DFT results

| Formula | Space group | Method | Bulk modulus K [GPa] | lab value |
|---|---|---|---|---|
| Ba$_{2}$WO$_{2}$N$_{2}$ | P2$_{1}$/c, no. 14 | r2SCAN | 69 | - |
| LiPtSb2 | P-3m1 | r2SCAN | 51 | - |
| Ti$_{2}$Ga$_{5}$Ge | P4$_{2}$/nnm, no. 134 | r2SCAN | 113 | - |
| CrMn$_{4}$Si$_{2}$ | P4/nmm, no. 129 | r2SCAN | 128 | - |
| BiSb$_{3}$S$_{6}$ | P2$_{1}$/m, no. 11 | r2SCAN+rVV10 | 28 | - |
| Sr$_{3}$SbBr$_{3}$ | I4$_{1}$32, no. 214 | r2SCAN+rVV10 | 20 | - |
| Bi2AuTe5 | R-3m | r2SCAN+D4 | 46 | - |
| MgFe2O4 | R-3m | r2SCAN+U | 126 | MgFe2O4 (spinel, Fd-3m): bulk modulus = 170.5 GPa (300 K, powder XRD equation of state) |
| ZnB2O4 (zinc metaborate) | R-3, no. 148 | r2SCAN+rVV10 | 240 | - |
| In$_{2}$Rh$_{2}$O$_{7}$ | Fd$\bar{3}$m, no. 227 | r2SCAN | 216 | - |
| K2NiP2 | Cmcm | r2SCAN | 27 | - |
| BeGa$_{2}$SnAs$_{4}$ | I$\bar{4}$, no. 82 | r2SCAN | 70 | - |
| AgAu$_{2}$ScGa$_{2}$O$_{6}$ | C2/m, no. 12 | r2SCAN | 159 | - |
| Ni$_{3}$Cu$_{2}$ | C2/m, no. 12 | PBEsol | 203 | - |
| Mg$_{21}$Ta$_{10}$N$_{30}$ | Cm, no. 8 | PBEsol | 187 | - |
| RhIr$_{4}$ | I4/m, no. 87 | r2SCAN | 361 | - |